| crystal | symmetry | system | method | remark | volume [Å³/atom] | observed |
|---|---|---|---|---|---|---|
| C1 Si6 Sn1 | P-42m, no. 111 | - | r²SCAN | - | 18.7 | - |
| Ge1 Hf1 O8 Si1 Zr1 | I-4m2, no. 119 | - | vdW-DF3-opt2 | - | 11.4 | - |
| Cd1 Ge1 Li2 Se2 Te2 | Fmm2, no. 42 | -1% biaxial strain in the (010) plane | LDA | - | 25.5 | - |
| Be2 Cd1 O4 Zn1 | P3m1, no. 156 | - | r²SCAN | - | 10.1 | - |
| Nb2Pb | I4/mmm | - | GGA-PBEsol | - | 19.4 | - |
| As1 Cs1 Rb2 | Fm-3m, no. 225 | - | SG4 | - | 38.3 | - |
| Hg3 Te4 Zn1 | Amm2, no. 38 | at 2 GPa | MS2 | - | 31.3 | - |
| In1 Na1 O2 | R-3m, no. 166 | - | r²SCAN | - | 12.4 | - |
| Al3BP3As | Pmm2 | - | GGA-PBEsol | - | 18.6 | - |
| As2 Ta1 Y2 Zr1 | Immm, no. 71 | - | HSE12 | - | 21.2 | - |
| Ag2 Al5 Cu2 In3 | Fmm2, no. 42 | - | HSE | - | 19.3 | - |
| Cu1 Sb4 Sn2 Zn1 | I-4, no. 82 | at 4.5 GPa | GGA-PBEsol | - | 27.8 | - |
| antiperovskite Sc3InC | - | - | PET-OMAD-S (machine-learned potential) | - | 18.3 | - |
| Mg1 O6 Zn5 | P-3m1, no. 164 | - | r²SCAN | - | 9.6 | - |
| Al2 C1 Ti6 | Fm-3m, no. 225 | - | MS-PBEl | - | 15.7 | - |
| Hf3 S6 Se2 Ta1 | C2/m, no. 12 | - | optB88-vdW | - | 22.3 | - |
| In1 N2 Sc1 | P4/nmm, no. 129 | - | SOGGA11 | - | 12.1 | - |
| Al1 Cu1 Mg2 Se4 | I-42m, no. 121 | +3% biaxial strain in the (100) plane | SOGGA | - | 23.8 | - |
| BaBeSiO4 | Cm | - | LDA | - | 13.1 | - |
| YScCS | P63mc | - | HSE | - | 17.1 | - |
| Ni1 O3 Zr1 | R-3, no. 148 | +1.5% biaxial strain in the (10-10) plane | GGA-PBEsol | - | 11.3 | - |
| V4 W1 Zr1 | F-43m, no. 216 | at 9 GPa | HSE | - | 14.4 | - |
| Ag1 Zn2 Zr3 | P4/mmm, no. 123 | - | HSE | - | 19.1 | - |
| Cl2 Pb2 Si1 Sr1 | C2/m, no. 12 | - | r²SCAN | doubtful | 32.1 | - |
| pyrite-type PbO2 | - | - | GGA-PBEsol | - | 13.0 | PbO2 (P42/mnm): volume = 13.88 Å³/atom (diffraction) |
| S1 Te2 Ti1 | P2_1/m, no. 11 | - | rVV10 | - | 24.6 | - |
| Cd1 S2 Se2 Zn3 | Amm2, no. 38 | - | GGA-PBEsol | - | 22.1 | - |
| Bi2 Cd2 K1 Na1 | P4mm, no. 99 | - | AM05 | - | 31.6 | - |
| SrMg3La2 | P4/mmm | - | r2SCAN+SOC | - | 33.3 | - |
| WMoIrPt | Pmmm | - | SevenNet-l3i5 (machine-learned potential) | - | 15.4 | - |
| Co1 Nb1 Si1 | P-62m, no. 189 | - | r²SCAN | - | 13.3 | - |
| Be1 Te4 Zn3 | P-4m2, no. 115 | - | MS-B86bl | - | 27.1 | - |